We ran r2SCAN0 on D023 zirconium trialuminide and found that its formation energy from the elements is -0.59 eV per atom. Measurements on ZrAl3 (I4/mmm) find a formation enthalpy of -206.4 kJ/mol (D023 tetragonal (tI16), 298 K, solution calorimetry in liquid Al).